Calculated properties

[WC] Zr4NO (I41md, #109), (110) facet, 8.0 Å thick layer: average DOS within approximately ±0.2 eV of the Fermi level = 1.166 states/eV per atom
[DFT (PBEsol)] AcKSeTe (R3m, #160), neutral tellurium vacancy, 28-atom supercell, elemental reference states (remark: doubtful): formation energy = 3.8 eV
[AM05] Al9CuAgTi (P4mm, #99), tin at the aluminum position (next to 8 Al, 2 Cu and 2 Ti), substitution level 1/36: average DOS within approximately ±0.4 eV of the Fermi level = 0.382 states/eV per atom
[HSE06 hybrid DFT] MnMgLi2F6 (R3, #146), neutral magnesium vacancy, 40-atom supercell, elemental reference states (remark: doubtful: it includes the strain energy of another functional's geometry): formation energy = 7.6 eV
[HSEsol] MgTe (R-3m), sheet, 3 layers: ionization potential (IP) = 6.2 eV
[r2SCAN meta-GGA] Pt3Fe3V2 (C222, #21) (remark: doubtful): average DOS within approximately ±0.4 eV of the Fermi level = 0.633 states/eV per atom, spin polarization near E_F = -45.58 %, maximum local spin moment = 2.889 μB
[LAK] Sn4S6SeTe (Cm, #8), neutral sulfur vacancy (site 4 of 4), 24-atom supercell, elemental reference states (remark: doubtful: it includes the strain energy of another functional's geometry): formation energy = 1.7 eV
[DFT (PBEsol)] PtCo2Ti (P42/mmc, #131): lattice constant a = 3.669 angstrom, lattice parameter c = 7.378 angstrom
[r2SCAN meta-GGA] PdPtCo2Si2 (P4mm, #99), neutral silicon vacancy (next to 4 Co, 1 Pd and 4 Pt), calculated in a cell of 24 atoms: average DOS within approximately ±0.4 eV of the Fermi level = 0.623 states/eV per atom, spin polarization near E_F = -46.47 %, total magnetic moment per cell = 7.869 μB, maximum local spin moment = 1.576 μB
[HSE06 hybrid DFT] ScSeS (P-1, #2), (100) facet, 14.9 Å thick layer: computed smallest direct gap = 1.604 eV
[DFT-LDA] NiMg2Br6 (C2/m, #12): maximum local spin moment = 1.333 μB
[r2SCAN meta-GGA] columbite-type SnO2: mean atomic volume = 12 Å³/atom [experimental value: SnO2 (P42/mnm): volume = 11.92 Å³/atom (diffraction)]